First-principles data

formula & symmetry & case & theory & remark & result & experimental value \\
\hline
orthorhombic Ti$_3$V & Cmcm & - & r2SCAN meta-GGA & - & formation enthalpy 0.07 eV per atom & - \\
trigonal MgBe$_2$P$_2$ & P-3m1 & with the lattice vectors of MgBe$_2$As$_2$ & r2SCAN meta-GGA & - & lowest zone-center optical phonon frequency (negative if imaginary) 139.5 cm-1 & - \\
cubic BaMg$_4$La & F-43m & - & AM05 & - & mean density of states in a window of roughly ±0.2 eV centred on E$_F$ 0.954 states/eV per atom & - \\
monoclinic cobalt metaborate & C2/c & - & HSE06 hybrid DFT & not the ground state & largest local magnetic moment (spin contribution) 2.710 μ_B & - \\
orthorhombic Sc$_2$Ni$_2$Si & Immm & - & PET-OMat-S (machine-learned potential) & without LO-TO splitting & highest phonon wavenumber at q = 0 (without LO–TO splitting) 379 cm-1 & - \\
anatase hafnium oxide & - & [001] axis strained uniaxially by +1% & PBE0 & - & calculated minimum direct band gap 7.168 eV & unstrained HfO2 (phase not stated): smallest direct gap = 5.9 eV \\
trigonal SrAg$_2$S$_2$ & P-3m1 & - & HSE06 hybrid DFT & - & calculated minimum direct band gap 1.932 eV & - \\
monoclinic BaCuAuF$_6$ & C2 & - & SevenNet-0 (machine-learned potential) & - & formation enthalpy -2.08 eV per atom & - \\
orthorhombic ordered InP$_{0.2}$As$_{0.2}$Sb$_{0.6}$ & Imm2 & P = 1 GPa & HSE06 hybrid DFT & - & cell volume per atom 31.1 Å3/atom & - \\
tetragonal ZnAl$_2$SnN$_4$ & I-42m & - & HSE06 hybrid DFT & - & calculated bandgap 2.92 eV & - \\
Zn4SSe2Te & I-42m & - & GGA-PBEsol & - & θ$_D$ from elastic constants 274.1 K & - \\
MgYScPt2 & I-4m2 & +1.5% biaxial strain in the (001) plane, other dimensions held & revTPSS & - & calculated bandgap 0.00 eV & - \\
tetragonal YLuH$_4$ & P4/nmm & 2:2 superlattice & GGA-PBEsol & - & formation enthalpy -0.77 eV per atom & - \\
cubic Ra$_2$YPO$_6$ & Fm-3m & - & BEEF-vdW & - & bulk modulus K 142 GPa & - \\
orthorhombic Ga$_6$PAs$_4$Sb & Pmm2 & - & GFN1-xTB (tight binding) & - & θ$_D$ from elastic constants 274.1 K & - \\
tetragonal hafnium monosulfide & I4$_1$md & - & GGA-PBEsol & doubtful: the gap is so narrow that the bands may be crossed or inverted & calculated minimum direct band gap 0.059 eV & - \\
trigonal In$_3$BN$_3$P & P3m1 & (11-20)-plane biaxial strain: -2% & MACE-MPA-0 (machine-learned potential) & - & lowest zone-center optical phonon frequency (negative if imaginary) 44.08 cm-1 & - \\
rock-salt aluminum nitride & - & (001)-plane biaxial strain: +2.4% & HSE06 hybrid DFT & - & calculated minimum direct band gap 6.686 eV & AlN (F-43m): smallest direct gap = 5.93 eV (film, spectroscopic ellipsometry) \\
tetragonal HfZrMoRh & P4mm & P = 9 GPa & DFT-LDA & - & mean density of states in a window of roughly ±0.2 eV centred on E$_F$ 0.803 states/eV per atom; average band velocity magnitude at E$_F$ 3.498 10⁵ m/s & - \\
Cd3Zn3S2Se4 & Cm & - & PBEsol+U & - & reciprocal of the direction-averaged inverse hole effective mass 0.277 m_0 & - \\
monoclinic Y$_5$GaN$_6$ & P2/m & - & BLYP & - & calculated minimum direct band gap 0.599 eV & - \\
hexagonal CSi$_3$ & P-6m2 & (0001)-plane biaxial strain: +1.5% & MEAM (force field) & without LO-TO splitting & highest phonon wavenumber at q = 0 (without LO–TO splitting) 828 cm-1 & - \\
Ba2HfTiRh2As4 & C222 & - & HSE06 hybrid DFT & - & mean density of states in a window of roughly ±0.2 eV centred on E$_F$ 0.321 states/eV per atom & - \\
SrRhSn & P4/nmm & - & rMS-RPBEl & - & formation enthalpy -0.61 eV per atom & - \\
SbGa3NAs3 & Pm & - & r2SCAN meta-GGA & - & cell volume per atom 21.0 Å3/atom & - \\
In2Ga3P3As2 & R3m & +1.5% biaxial strain in the (11-20) plane, other dimensions held & GGA-PBEsol & - & elastic strain energy 5.323 meV atom⁻¹; mean in-plane stress σ$_∥$ (positive = tensile) 2.366 GPa & - \\
tetragonal Sc$_4$BiSb$_3$Se$_4$ & I4mm & - & PET-OMat-S (machine-learned potential) & - & transverse wave speed c$_T$ in a polycrystalline solid 2.358 km s⁻¹; θ$_D$ from elastic constants 267.2 K & - \\
Ti6TaSiC4 & P-6m2 & - & vdW-DF2 & - & formation enthalpy -0.71 eV per atom & - \\
hexagonal NaICl$_2$ & P6$_3$/mmc & - & r2SCAN meta-GGA & without LO-TO splitting & highest phonon wavenumber at q = 0 (without LO–TO splitting) 288 cm-1 & - \\
L12 zirconium trialuminide & Pm-3m & with the lattice vectors of ZrPt$_3$ & GGA-PBEsol & - & lowest zone-center optical phonon frequency (negative if imaginary) 234.8 cm-1 & - \\
monoclinic AgAuBr$_4$ & C2/c & - & SevenNet-0+D3(BJ) (machine-learned potential) & - & maximum phonon frequency at Γ (simulation cell) 214.0 cm-1 & - \\
bcc copper & - & - & TM & - & mean density of states in a window of roughly ±0.2 eV centred on E$_F$ 0.310 states/eV per atom; average band velocity magnitude at E$_F$ 10.73 10⁵ m/s & - \\